{"compound": "NbW₂", "space_group": "No. 69", "method": "PBE+SOC", "average DOS within approximately ±0.2 eV of the Fermi level [states/eV per atom]": 0.450, "average v_F [10⁵ m/s]": 7.486}
{"compound": "WMoS4", "space_group": "P-6m2", "system": "Sb substituting for S (next to 3 W), 1 in 16", "method": "GFN1-xTB (tight binding)", "remark": "doubtful: it relaxed to a cell whose proportions differ from the given one's by over 8%", "theoretical maximum gap around the Fermi energy [eV]": 0.712, "theoretical HOMO-LUMO gap [eV]": 0.000, "measured": "undoped WMoS4 (alloy, P63/mmc): band gap 1.4 eV (photoluminescence at ambient conditions)"}
{"compound": "Li2AgSn", "space_group": "Fm-3m", "system": "neutral Sn vacancy, 32-atom cell", "method": "DFT-LDA", "average DOS within approximately ±0.4 eV of the Fermi level [states/eV per atom]": 0.339}
{"compound": "Si-I", "system": "(111) facet, H-passivated thin film, t = 9.5 Å", "method": "DFT-LDA", "ionisation energy [eV]": 4.9}
{"compound": "SnGeSeTe", "space_group": "No. 160", "system": "neutral Sn vacancy, cell size N_atoms = 28", "method": "DFT-LDA", "theoretical maximum gap around the Fermi energy [eV]": 0.581, "theoretical HOMO-LUMO gap [eV]": 0.000}
{"compound": "Te", "system": "(0001) film, about 14 Å thick, with S for the outermost Te", "method": "GGA-PBEsol", "average DOS within approximately ±0.2 eV of the Fermi level [states/eV per atom]": 0.295}
{"compound": "B3 AlP", "system": "(110) facet, 9.7 Å thick", "method": "DFT-LDA", "ionisation energy [eV]": 5.9}
{"compound": "Cd₃SeTe₂", "space_group": "No. 44", "method": "Stillinger-Weber (force field)", "cell volume per atom [Å³ per atom]": 32}
{"compound": "YNi2Si2", "space_group": "I4/mmm", "system": "(100) surface, 7.8 Å film", "method": "GGA-PBEsol", "mean nearest-neighbor separation [angstrom]": 2.370, "film thickness (nucleus to nucleus) [angstrom]": 6.166, "minimum interatomic distance [angstrom]": 2.206}
{"compound": "NiCuZn₂", "space_group": "No. 47", "system": "neutral Ni vacancy, pure-element reservoirs, 32-atom supercell", "method": "GGA-PBEsol", "defect formation enthalpy ΔH_f [eV]": 1.1}
{"compound": "AgBiS₂", "space_group": "No. 166", "system": "(112̄0) facet, 8.0 Å thick", "method": "r²SCAN+rVV10", "electron affinity [eV]": 3.8}
{"compound": "NiAl", "space_group": "No. 166", "method": "GGA-PBE", "cell volume per atom [Å³ per atom]": 13, "measured": "NiAl (Pm-3m): volume 11.96 Å³/atom (diffraction)"}